DFT results

RuCo3Si8 (Fmmm), neutral Si-on-Co antisite (site 2 of 2), 24-atom cell by DFT-PBEsol → density of states within about 0.4 eV of the Fermi level 0.318 states/eV per atom
GeSi4C2 (No. 8) by r2SCAN+SOC → density of states within about 0.4 eV of the Fermi level 0.164 states/eV per atom
Zr7C3N4 (No. 12), neutral Zr vacancy (VZr) (site 1 of 4), simulation box of 42 atoms by OFR2 → density of states within about 0.4 eV of the Fermi level 0.243 states/eV per atom
Zr4Mo4Si3Ge (No. 6) by DFT-r2SCAN → density of states within about 0.4 eV of the Fermi level 0.436 states/eV per atom, energy of mixing from ZrMoSi and ZrMoGe in the Pnma structure -0.689 meV/atom
ScZrPd4Ga2 (No. 187), neutral Zr self-interstitial (Zr_i), simulation box of 32 atoms by DFT-PBEsol → density of states within about 0.4 eV of the Fermi level 0.521 states/eV per atom
phi-AgIn2 (No. 140), Au incorporated on the Ag sublattice (AuAg), substituted fraction x = 1/8 by DFT-HSE06 → density of states within about 0.4 eV of the Fermi level 0.340 states/eV per atom
Si7C (Cm), P substituting for C (site 2 of 2), 1 in 4 by WC → density of states within about 0.4 eV of the Fermi level 0.116 states/eV per atom
L12 NbIr3, Pb incorporated on the Ir sublattice (PbIr), substituted fraction x = 1/24 by DFT (LDA) → density of states within about 0.4 eV of the Fermi level 0.448 states/eV per atom
SrNb5O8 (No. 83) by DFT (LDA) → density of states within about 0.4 eV of the Fermi level 0.210 states/eV per atom
Ag9Al2Sn (No. 123) by DFT-PBEsol → density of states within about 0.4 eV of the Fermi level 0.295 states/eV per atom
Sr2CoPdN (No. 123), Hf incorporated on the Sr sublattice (HfSr), substituted fraction x = 1/12 by DFT-PBEsol → density of states within about 0.4 eV of the Fermi level 0.487 states/eV per atom
PtSbSe (No. 156), Mo incorporated on the Sb sublattice (MoSb), substituted fraction x = 1/9 by TM → density of states within about 0.4 eV of the Fermi level 0.398 states/eV per atom
W2Si10C11N (No. 1) by HISS → density of states within about 0.4 eV of the Fermi level 0.190 states/eV per atom
UPtAl (No. 189) by MS-B86bl → density of states within about 0.4 eV of the Fermi level 1.676 states/eV per atom, spin polarisation near the Fermi level 66.42 %, largest spin moment on one atom 1.913 μB [expt.: ordered moment = 1.18 μB (for U, 2 K, polarised neutron diffraction in 9.6 T)]
Ba2Ti5O9 (No. 123) by MS0 → density of states within about 0.4 eV of the Fermi level 0.318 states/eV per atom
HfZr2Ti4N7 (No. 160), Pb incorporated on the Ti sublattice (PbTi) (site 1 of 4), dopant: Pb, 8.33% by DFT-r2SCAN → density of states within about 0.4 eV of the Fermi level 0.362 states/eV per atom
NbMo3S2Se6 (No. 156), neutral Mo self-interstitial (Mo_i), simulation box of 36 atoms by DFT-HSE06 → density of states within about 0.4 eV of the Fermi level 0.156 states/eV per atom
TiAl3-type Pd3In by DFT-HSE06 (remark: doubtful: the average over energy may be far from the value at the Fermi level itself, and can even change the other way) → density of states within about 0.4 eV of the Fermi level 0.289 states/eV per atom
Ti2MoPd (No. 123), Re incorporated on the Mo sublattice (ReMo), substituted fraction x = 1/8 by DFT-HSE06 → density of states within about 0.4 eV of the Fermi level 0.477 states/eV per atom
FeAl5 (No. 11), neutral Al vacancy (VAl) (site 4 of 4), simulation box of 36 atoms by AM05 → density of states within about 0.4 eV of the Fermi level 0.426 states/eV per atom
LaCuIn (No. 157), Mg incorporated on the In sublattice (MgIn), substituted fraction x = 1/9 by DFT-r2SCAN → density of states within about 0.4 eV of the Fermi level 0.635 states/eV per atom
AuCuSi (No. 216), neutral Au vacancy (VAu), simulation box of 24 atoms by HSEsol (remark: doubtful: the cell's symmetry or starting geometry may have kept it from a lower structure) → density of states within about 0.4 eV of the Fermi level 0.314 states/eV per atom
In5SnSe6 (Cm), middle pair by rMS-RPBEl → density of states within about 0.4 eV of the Fermi level 0.093 states/eV per atom
A15 V3Ir, Sb incorporated on the vanadium sublattice (Sb_V), substituted fraction x = 1/24 by DFT-PBEsol → density of states within about 0.4 eV of the Fermi level 0.837 states/eV per atom